{"formula": "TaNbCu3Al3 intermetallic", "sg": "P4mm, no. 99", "case": "biaxially strained by -1.5% in the (001) plane", "xc": "DFT-HSE06", "theoretical band gap [eV]": 0.0}
{"formula": "ordered In0.4Al0.6P", "sg": "I-4m2, no. 119", "xc": "DFT (LDA)", "transverse speed of sound in a polycrystal [km/s]": 3.444, "elastic Debye temperature [K]": 408.7}
{"formula": "TlIO3 (thallium iodate)", "sg": "R3m, no. 160", "xc": "rMGGAC", "theoretical band gap [eV]": 3.5}
{"formula": "FeRhCoSi (iron rhodium cobalt silicide)", "sg": "F-43m, no. 216", "case": "ε_[001] = -1%, uniaxial", "xc": "MACE-MPA-0 (machine-learned potential)", "volume [Å³/atom]": 12}
{"formula": "CoPt3 intermetallic", "sg": "Pm-3m, no. 221", "case": "(001) in-plane biaxial strain of +3%, no out-of-plane cell relaxation", "xc": "DFT-PBEsol", "remark": "without LO-TO splitting", "top optical phonon [cm-1]": 177}
{"formula": "NaGaSe2O8", "sg": "C2/m, no. 12", "xc": "DFT-HSE06", "theoretical band gap [eV]": 4.9}
{"formula": "LiMgIrSn intermetallic", "sg": "F-43m, no. 216", "xc": "DFT-r2SCAN", "electron-phonon coupling constant λ": 0.404, "electrons' mean free path at 300 K [nm]": 10.18}
{"formula": "α-cristobalite silicon(IV) oxide", "sg": "P41212, no. 92", "case": "ε_[001] = +3%, uniaxial", "experiment": "unstrained SiO2 (P41212): volume = 14.40 Å³/atom (338 K, diffraction)", "xc": "AM05", "volume [Å³/atom]": 16}
{"formula": "Lu4Se5S", "sg": "Pm", "xc": "DD-RSH-CAM", "theoretical smallest direct gap [eV]": 2.786}
{"formula": "YFe2GeSi", "sg": "I4mm", "case": "+1.5% biaxial strain in the (001) plane", "xc": "DFT-HSE06", "remark": "doubtful: it relaxed to a cell whose proportions differ from the given one's by over 8%", "theoretical band gap [eV]": 0.0}
{"formula": "cubic Cs2NaAlF6", "sg": "Fm-3m", "case": "+1% biaxial strain in the (001) plane", "experiment": "unstrained Cs2NaAlF6 (R-3m): volume = 16.46 Å³/atom (diffraction)", "xc": "DFT-PBEsol", "volume [Å³/atom]": 16}
{"formula": "Ag3AsS4 (silver tetrathioarsenate)", "sg": "I-42m, no. 121", "experiment": "Ag3AsS4 (Pmn21): volume = 22.33 Å³/atom (diffraction)", "xc": "DFT (LDA)", "volume [Å³/atom]": 21}
{"formula": "ordered Hg0.5Zn0.5Se0.5Te0.5", "sg": "P3m1, no. 156", "xc": "DFT-PBEsol", "bulk modulus [GPa]": 49}
{"formula": "ordered Zn0.4Cd0.6S0.6Se0.4", "sg": "R3m, no. 160", "xc": "DFT-PBEsol", "bulk modulus [GPa]": 61}
{"formula": "Co7Al intermetallic", "sg": "Fm-3m, no. 225", "xc": "PET-OMat-S (machine-learned potential)", "shear modulus (Hill average) [GPa]": 75.68, "Young's modulus (Hill average) [GPa]": 194.3, "elastic constant C11 [GPa]": 201.8, "elastic constant C12 [GPa]": 123.8, "elastic constant C44 [GPa]": 117.7, "Poisson's ratio (Hill average)": 0.284}
{"formula": "PtPd3Mn4 intermetallic", "sg": "I4/mmm, no. 139", "case": "ε_[100] = -2.4%, uniaxial", "xc": "DFT-r2SCAN", "density of states within about 0.4 eV of the Fermi level [states/eV per atom]": 0.343, "highest zone-centre vibration of the computed cell [cm⁻¹]": 236.9, "largest spin moment on one atom [μB]": 4.188, "energy relative to the unstrained cell [meV/atom]": 3.784, "uniaxial stress, positive in tension [GPa]": -3.249}
{"formula": "YAl2 (yttrium dialuminide)", "sg": "P6/mmm, no. 191", "case": "biaxially strained by -2% in the (0001) plane", "xc": "MACE-MPA-0 (machine-learned potential)", "energy relative to the unstrained cell [meV/atom]": 8.963, "mean in-plane stress, positive in tension [GPa]": -3.512}
{"formula": "SnPbGe10 (tin lead germanide)", "sg": "Cm, no. 8", "xc": "MACE-MPA-0 (machine-learned potential)", "energy of formation [eV/atom]": 0.1}
{"formula": "ordered Mg0.75Zn0.25S0.5Te0.5", "sg": "R3m, no. 160", "xc": "DFT-r2SCAN", "volume [Å³/atom]": 27}
{"formula": "orthorhombic WSnO4", "case": "biaxially strained by +1% in the (001) plane", "experiment": "unstrained WSnO4 (Pnna): highest zone-centre phonon = 778 cm⁻¹ (powder, micro-Raman spectroscopy)", "xc": "DFT-PBEsol", "remark": "without LO-TO splitting", "top optical phonon [cm-1]": 950}
{"formula": "TiTaCo2Si2 (titanium tantalum cobalt silicide)", "sg": "Amm2, no. 38", "xc": "DFT-PBEsol", "remark": "without LO-TO splitting", "top optical phonon [cm-1]": 431}
{"formula": "LaCu2BiO2Se2", "sg": "P4mm, no. 99", "case": "(100) in-plane biaxial strain of +1.5%, no out-of-plane cell relaxation", "xc": "DFT-r2SCAN", "lowest optical phonon at the zone centre (negative if imaginary) [cm⁻¹]": 26.17}
{"formula": "Mg3AuAl3Si2", "sg": "P-62m", "xc": "rVV10", "volume [Å³/atom]": 18}
{"formula": "AgGaBr2I2", "sg": "P1, no. 1", "xc": "DFT-r2SCAN", "static permittivity": 5}
{"formula": "fluorite-type strontium dichloride", "case": "(001) in-plane biaxial strain of -4.5%, no out-of-plane cell relaxation", "xc": "DFT (LDA)", "energy relative to the unstrained cell [meV/atom]": 39.90, "mean in-plane stress, positive in tension [GPa]": -6.022}
{"formula": "Ba2Tl2O5 (barium thallium oxide)", "sg": "Ima2, no. 46", "xc": "MACE-MPA-0 (machine-learned potential)", "remark": "without LO-TO splitting", "top optical phonon [cm-1]": 494}
{"formula": "Cu3In", "sg": "Pm-3m", "xc": "DFT-r2SCAN", "theoretical band gap [eV]": 0.0}
{"formula": "SnS", "sg": "P3m1", "case": "+1.5% biaxial strain in the (0001) plane", "xc": "rev-vdW-DF2", "remark": "doubtful: it relaxed to a cell whose proportions differ from the given one's by over 8%", "energy relative to the unstrained cell [meV/atom]": 1.897, "mean in-plane stress, positive in tension [GPa]": 0.772}
{"formula": "ordered GeS0.5Te1.5", "sg": "Cm, no. 8", "xc": "BEEF-vdW", "volume [Å³/atom]": 39}
{"formula": "MnReRh4Al6 intermetallic", "sg": "I4/mmm, no. 139", "xc": "rMS-RPBEl", "energy of formation [eV/atom]": -0.8}
{"formula": "YScAlN3 (yttrium scandium aluminum nitride)", "sg": "P3m1, no. 156", "case": "ε_[1-100] = +0.8%, uniaxial", "xc": "N12", "energy relative to the unstrained cell [meV/atom]": 0.539, "uniaxial stress, positive in tension [GPa]": 2.161}
{"formula": "WAlO4 (tungsten aluminum oxide)", "sg": "C2/m, no. 12", "case": "sheared by +1.5% between the [100] and [010] axes", "xc": "DFT-PBEsol", "remark": "without LO-TO splitting", "top optical phonon [cm-1]": 874}